Calculations on Ta2V3Fe in P63/mmc with r²SCAN yield a net magnetization of 0.1 Bohr magnetons per atom.

Calculations on Ca3Mg3N4 in P3m1 with DD-RSH-CAM yield a calculated bandgap difference (lowest direct − fundamental, DD-RSH-CAM) of 0.04 eV.

Calculations on Cu2GeTe3 in Cc with r²SCAN yield a volume per atom of 27 Å3/atom.

Calculations on Sr4O2TeSe in P4mm with r2SCAN+rVV10 yield a net magnetization of 0.0 Bohr magnetons per atom.

With r²SCAN, we obtain for RbYSe2 in R-3m a net magnetization of 0.0 Bohr magnetons per atom.

With r²SCAN, we obtain for HfO2 in R-3 a formation energy per atom of -3.5 eV per atom. Measurements on HfO2 (phase not stated) find a formation enthalpy of -1120 kJ/mol (298 K).

With r2SCAN+U, we obtain for Cs2CrTiCl6 in C2 a calculated energy gap of 1.1 eV.

Calculations on RbAu3S2 in P-3m1 with r²SCAN yield a volume per atom of 28 Å3/atom.

Calculations on SmOsSi3 in I4mm with GGA-PBE (remark: 4f levels left out) yield a calculated energy gap of 0.0 eV.

Calculations on KPbTaTcO6 in F-43m with r²SCAN yield a formation energy per atom of -2.2 eV per atom.

With r²SCAN, we obtain for NaBa2LuO2(O2)2 in C2 a calculated energy gap of 3.5 eV.

Calculations on Th3Pt3Sb4 in I-43d (gap: HSE06, wavelength: 589, thickness: 500) with r2SCAN+rVV10 yield a calculated Kane parameter Ep for the transition across the lowest direct bandgap of 0.01 eV.

Calculations on CrRh in Pmma with r²SCAN yield a volume per atom of 13 Å3/atom.

Calculations on B3AsS6 in R3 with r²SCAN yield a formation energy per atom of -0.4 eV per atom.

Calculations on AgCu2PS4 in Pmn21 with r²SCAN yield a calculated energy gap of 1.5 eV.

With r²SCAN, we obtain for Tl2ReI6 in Fm-3m a mass per unit volume of 6.39 g/cc, a formation energy ΔEcp relative to the most competing phases of 15 meV/atom and an atomization energy per atom of 2.51 eV per atom.

Calculations on BaSrNbMoO6 in P4/nmm with r²SCAN yield a largest atom-resolved magnetic moment of 1.32 Bohr magnetons, a magnetisation μ0M of 0.00 T, an absolute DOS spin polarization at EF of 0.0 % and an energy of the lowest non-ferromagnetic order relative to the ferromagnetic state of -188.5 meV per magnetic atom.

With r²SCAN, we obtain for MnCo2Ga5 in P42/m a mass per unit volume of 7.15 g/cc, an atomization energy per atom of 3.54 eV per atom and a DOS at EF of 0.373 per eV per atom.

Calculations on AgSiAsS4 in P21 with r²SCAN yield a mass per unit volume of 3.43 g/cc, a formation energy ΔEcp relative to the most competing phases of 19 meV/atom and an atomization energy per atom of 3.58 eV per atom.

Calculations on MgAgAs-type LuAuSn with r²SCAN yield a volume per atom of 24 Å3/atom. When it is measured, the volume is 23.58 Å³/atom (diffraction).

With r2SCAN+U+rVV10, we obtain for Na7V2O2Cl9 in Immm a formation energy per atom of -2.0 eV per atom.

Calculations on Cu2GaAlS4 in P-4m2 with r²SCAN yield a formation energy per atom of -0.8 eV per atom.

Calculations on Rh2PbBi in P-6m2 with r²SCAN yield a net magnetization of 0.0 Bohr magnetons per atom.

Calculations on LiCdBO3 in P-1 with AFQMC on cohesion (against r2SCAN) yield an AFQMC correction to the cohesive energy of -0.03 eV per atom.